Computed values

At the DFT-PBE level, KLaMoO4 (potassium lanthanum molybdenum oxide) in I4mm, #107 shows a volume of 14 Å³ per atom.

According to PET-OMat-S (machine-learned potential), W3GaN (tungsten gallium nitride) in Pm-3m, #221 (-1.2% [001] uniaxial strain) has a volume of 14 Å³ per atom.

At the MACE-MPA-0 (machine-learned potential) level, InAlPBi in R3m, #160 ((0001)-plane biaxial strain: -1.5%) shows a volume of 29 Å³ per atom.

According to r2SCAN+D3(BJ), W4S3Se5 in P3m1 has a volume of 20 Å³ per atom.

At the SevenNet-0 (machine-learned potential) level, ordered AgAuTe0.5Se0.5 in Amm2, #38 shows a volume of 25 Å³ per atom.

At the PET-OMAD-S (machine-learned potential) level, Nb3Rh in Pm-3n (-1.6% biaxial strain in the (001) plane) shows a volume of 16 Å³ per atom. When unstrained Nb3Rh (Pm-3n) is measured, the volume is 16.73 Å³/atom (diffraction).

At the MEAM (force field) level, FeCo4 in I4/mmm (+1% uniaxial strain along [100]) shows a volume of 11 Å³ per atom.

According to DFT-PBE, ZnCd3O4 in P-43m (+0.5% biaxial strain in the (111) plane) has a volume of 16 Å³ per atom.